Computed values

zinc-blende GaP in F-43m
functional: PBEsol
remark: doubtful
elastic constant C11: 134.4 GPa
elastic constant C12: 60.05 GPa
Poisson's ratio from the Hill-averaged bulk and shear moduli: 0.241
polycrystalline longitudinal sound velocity: 6.114 km/s
lab value: C11 = 140.5 GPa (quoted from Yogurtcu et al. 1981), C12 = 62.53 GPa (single crystal, 300 K), Poisson's ratio = 0.244 (isotropic average of measured elastic constants), longitudinal speed of sound = 6.32 km/s (298 K)

Sn₂MgO₃ (010) in P2₁/m, monoclinic, t_film = 4.0 Å
functional: HSE06@PBE
ionization potential (IP): 5.60 eV

SnAg₂BaS₄ in I222, orthorhombic, Fe replacing Sn, 1/4 substitution
functional: r2SCAN
substitution energy E_sub: 0.62 eV

Pt₃RbCsS₄ in Fmm2, orthorhombic
functional: PBE
transverse acoustic velocity vT in polycrystalline form: 1.036 km/s
Debye temperature (elastic): 113.6 K

GaInS₃ in R3c, rhombohedral
functional: PBEsol
unit-cell parameter a: 6.356 Å
c-axis length: 17.02 Å
ρ_calc: 4.696 g/cm³
mean nearest-neighbour (NN) spacing: 2.415 Å
mean Ga–neighbor distance (6 nearest neighbors): 2.487 Å

Zr₆CN₅ in P-3m1, trigonal, neutral Zr vacancy defect (site 3 of 3), 36-atom supercell
functional: r2SCAN
density of states within about 0.4 eV of the Fermi energy: 0.264 states/eV per atom

SnSiGeO6 in P1
functional: PBE
electron effective mass m*: 0.50 m_0

HfZrN2 in P4/mmm
functional: LDA (VWN)
remark: doubtful: it includes the strain energy of another functional's geometry
HfN–ZrN mixing energy (Fm-3m endmembers as reference): 1.096 meV/atom

ordered Hf₀.₅Zr₀.₅Si (010) in Pmc2₁, orthorhombic, t_film = 5.2 Å
functional: r2SCAN
work function: 4.01 eV

TeSe₇ in Pm-3m, cubic
functional: PBEsol
mean atomic volume: 22.9 A^3/atom

ZrHfSe₂Te₂ in Cm, monoclinic, two-dimensional (2D) nanosheet, 2L
functional: rev-vdW-DF2
remark: doubtful
work function: 5.06 eV

YN in P6₃/mmc, hexagonal, neutral Y vacancy defect, 48-atom supercell
functional: LDA
remark: doubtful: the moment doesn't fit the electron count, so bands are partly filled on this k-mesh
net magnetic moment of the simulation cell (spin only): 1.835 μ_B
largest local magnetic moment (spin contribution): 0.152 μ_B

Nb₂Ta₄TiHfC₈ in P-1, triclinic
functional: PW91
density of states within about 0.4 eV of the Fermi energy: 0.323 states/eV per atom

Cd₂Y (11-20) in P6/mmm, hexagonal, t_film = 9.9 Å
functional: PBE
surface energy per unit area: 1.00 J/m^2

NbP₂ (100) in C2/m, monoclinic, t_film = 3.9 Å
functional: PBEsol
work function: 4.02 eV

Ni₃Pd in Pmmm, orthorhombic
functional: MACE-MPA-0 (machine-learned potential)
G_VRH: 77.33 GPa
E_VRH: 204.1 GPa

InGaN2 in P3m1, (11-20) surface, 5.1 Å film
functional: PBE
mean nearest-neighbour (NN) spacing: 1.960 Å
slab thickness d between the centres of the outermost atoms: 3.656 Å
minimum atomic pair distance r_min: 1.864 Å

NbBiScLiO₆ in Pm, monoclinic
functional: PBEsol
enthalpy of formation: -2.50 eV/atom

Ti₅SiN₈ in I-4, tetragonal, neutral Ti vacancy defect (site 1 of 2), 28-atom supercell
functional: revPBE
remark: doubtful
net magnetic moment of the simulation cell (spin only): 3.985 μ_B

hcp Fe in P63/mmc, (11-20) surface, 3.6 Å film
functional: PBEsol
remark: doubtful
work function: 4.59 eV
lab value: Fe (α, Im-3m): work function = 4.5 eV (thermionic)

AuLi₂Ge in F-43m, cubic, neutral Li vacancy defect (next to 4 Ge and 4 Li), 32-atom supercell
functional: PBE+D3(BJ)
density of states within about 0.4 eV of the Fermi energy: 0.264 states/eV per atom

ZrO₂, (100) slab, roughly 9 Å in thickness, outermost Zr sites occupied by Hf
functional: LAK
ionization potential (IP): 5.52 eV

wurtzite ZnTe in P63mc, (10-10) surface, 15.1 Å film
functional: PBE
ionization potential (IP): 5.19 eV
lab value: ZnTe (phase not stated): ionisation energy = 5.76 eV (photothreshold)

FeBr₃ in R-3, rhombohedral, neutral Fe vacancy defect, biaxial ε∥ = -2.4% on (0001), 32 atoms/cell
functional: HSE06
calculated maximum gap around the Fermi energy: 1.397 eV
calculated HOMO-LUMO gap: 0.537 eV